First-principles data

| Crystal | Symmetry | Case | Functional | Remark | Result | experiment |
|---|---|---|---|---|---|---|
| Hf2TiAlC4 | Pmmm, no. 47 | - | DFT-PBEsol | - | Debye temperature ΘD from the average sound velocity 600.8 K | - |
| RbKCa2P2 | P4mm | on the lattice of RbKCa2As2 | TPSSh | - | theoretical minimum direct band gap 2.212 eV | - |
| Al2SbAs | P4/mmm | - | DFT-r2SCAN | - | DOS within ~0.2 eV of EF 0.498 states/eV per atom; average Fermi velocity 6.086 10⁵ m/s | - |
| LiMoOsAl | F-43m, no. 216 | +2.4% biaxial strain in (001), no Poisson relaxation | DFT (LDA) | - | DOS within ~0.2 eV of EF 0.135 states/eV per atom; strain energy 21.08 meV/atom; mean in-plane stress (negative in compression) 10.02 GPa | - |
| Ir2PdSi2 | P4/mbm, no. 127 | - | DFT-r2SCAN | - | mass density 13.29 g/cm3; ⟨dNN⟩ 2.496 Å; unit-cell edge length a 7.019 Å; c lattice constant 2.776 Å; Ir-site bond length averaged over the 13 nearest neighbours 2.726 Å | - |
| In6GaAs3Sb4 | Cm, no. 8 | pressurized to 4 GPa | SOGGA | without LO-TO splitting | maximum zone-center phonon frequency (no LO-TO splitting) 260 cm⁻¹ | - |
| Ga2BP3 | I-4m2, no. 119 | - | DFT-PBEsol | without LO-TO splitting | maximum zone-center phonon frequency (no LO-TO splitting) 648 cm⁻¹ | - |
| ZnCdSn3O8 | Cm, no. 8 | - | MACE-MPA-0 (machine-learned potential) | - | V/N 13.6 Å3/atom | - |
| Y2AuZn | P4/mmm | - | WC | - | theoretical band gap 0.00 eV | - |
| PdAg5 | Cmmm, no. 65 | biaxial ε∥ = +1.6%, (100) plane | DFT-r2SCAN | - | DOS within ~0.2 eV of EF 0.252 states/eV per atom; strain energy 2.480 meV/atom; mean in-plane stress (negative in compression) 1.442 GPa | - |
| BaSrPd2Zn2 | P-3m1 | - | DFT-HSE06 | doubtful | DOS within ~0.2 eV of EF 0.314 states/eV per atom | - |
| YSn | P21/m, no. 11 | - | SG4 | - | V/N 26.6 Å3/atom | - |
| CdZn3SeTe3 | Amm2 | +1% biaxial strain in the (010) plane | PET-OMAD-S (machine-learned potential) | - | strain energy 1.470 meV/atom; mean in-plane stress (negative in compression) 0.849 GPa | - |
| rhombohedral Al4C3 | R-3m | -0.5% uniaxial strain along [1-100] | DFT-r2SCAN | without LO-TO splitting | maximum zone-center phonon frequency (no LO-TO splitting) 886 cm⁻¹ | Al4C3 (R-3m): highest zone-centre phonon = 864 cm⁻¹ (the highest of six Raman-active modes, at room temperature, by Raman spectroscopy, on a powder) |
| Cd2OSe | Pnma, no. 62 | - | SOGGA | - | V/N 19.7 Å3/atom | - |
| RbCa2Cl5 | Immm, no. 71 | pressurized to 1.5 GPa | DFT-r2SCAN | - | unit-cell edge length a 4.143 Å; unit cell dimension b 6.931 Å; c lattice constant 14.43 Å; mass density 2.747 g/cm3; ⟨dNN⟩ 2.826 Å; d_min(Rb–first shell) 3.466 Å | - |
| ZrS2Br2 | C2/m, no. 12 | - | PET-OMat-S+D3(BJ) (machine-learned potential) | - | V/N 25.6 Å3/atom | - |
| Mg3AgZn2 | P4/mmm, no. 123 | - | vdW-DF3-opt2 | doubtful: it includes the strain energy of another functional's geometry | ΔHf -0.14 eV per atom | - |
| WNb2Al9 | Fmmm, no. 69 | - | PET-MAD-S 1.6 (machine-learned potential) | without LO-TO splitting | maximum zone-center phonon frequency (no LO-TO splitting) 390 cm⁻¹ | - |
| CaSO4 | Pmn21, no. 31 | - | DFT (LDA) | - | theoretical minimum direct band gap 6.577 eV | - |
| TaNbV | Imma, no. 74 | - | DFT (LDA) | - | DOS within ~0.4 eV of EF 1.036 states/eV per atom; excess enthalpy over a mechanical mixture of Fd-3m TaV2 and Fd-3m TaNb2 27.67 meV/atom | - |
| Cd7S4TeSe2 | Cm, no. 8 | - | DFT-PBEsol | - | V/N 26.8 Å3/atom | - |
| Ga3B2Sb5 | Imm2, no. 44 | - | DFT-PBEsol | - | V/N 23.7 Å3/atom | - |
| delafossite AgInO2 | - | under uniaxial strain of +2% in the [11-20] direction, other dimensions fixed | DFT (LDA) | - | strain energy 3.091 meV/atom; σ_uniaxial (tensile > 0) 3.384 GPa | - |